First-principles data

MACE-MPA-0 (machine-learned potential) run on CuCdZn5O7 [R3m, no. 160] finished: single-crystal elastic constant C44 = 22.80 GPa, Poisson's ratio (Hill) = 0.381, vL (polycrystal) = 5.312 km/s, polycrystalline transverse sound velocity = 2.327 km/s, Debye temperature (elastic) = 333.4 K
r²SCAN run on NbAs [I41md, no. 109], on the lattice of NbP finished: single-crystal elastic constant C44 = 100.4 GPa, Poisson's ratio (Hill) = 0.308, vL (polycrystal) = 6.832 km/s, polycrystalline transverse sound velocity = 3.597 km/s, Debye temperature (elastic) = 475.8 K; vs experiment: unstrained NbAs (Weyl semimetal phase, I41md): Debye temperature = 450 K (single crystal, calorimetric, thermal relaxation calorimetry)
PET-OMat-S (machine-learned potential) run on Y2TiCoSi2 [P-4m2] finished: single-crystal elastic constant C44 = 43.10 GPa, Poisson's ratio (Hill) = 0.307, vL (polycrystal) = 5.583 km/s, polycrystalline transverse sound velocity = 2.944 km/s, Debye temperature (elastic) = 368.0 K
MACE-MPA-0 (machine-learned potential) run on Na2CdGeO4 [I-4, no. 82] finished: single-crystal elastic constant C44 = 38.58 GPa, Poisson's ratio (Hill) = 0.344, vL (polycrystal) = 4.777 km/s, polycrystalline transverse sound velocity = 2.327 km/s, Debye temperature (elastic) = 314.3 K
PET-OMat-S (machine-learned potential) run on V2Ru [I4/mmm, no. 139] finished: single-crystal elastic constant C44 = 100.0 GPa, Poisson's ratio (Hill) = 0.296, vL (polycrystal) = 6.571 km/s, polycrystalline transverse sound velocity = 3.536 km/s, Debye temperature (elastic) = 494.6 K
MACE-MPA-0 (machine-learned potential) run on LaNiNb2O7I [P4/mmm, no. 123] finished: single-crystal elastic constant C44 = 36.33 GPa, Poisson's ratio (Hill) = 0.315, vL (polycrystal) = 6.349 km/s, polycrystalline transverse sound velocity = 3.302 km/s, Debye temperature (elastic) = 438.1 K
PET-OMat-S (machine-learned potential) run on AuCu4In3 [P3m1, no. 156] finished: single-crystal elastic constant C44 = 10.54 GPa, Poisson's ratio (Hill) = 0.418, vL (polycrystal) = 3.182 km/s, polycrystalline transverse sound velocity = 1.191 km/s, Debye temperature (elastic) = 154.6 K
PET-OMat-S (machine-learned potential) run on Ru6AlSi [P4/mmm, no. 123] finished: single-crystal elastic constant C44 = 67.94 GPa, Poisson's ratio (Hill) = 0.403, vL (polycrystal) = 5.444 km/s, polycrystalline transverse sound velocity = 2.195 km/s, Debye temperature (elastic) = 308.6 K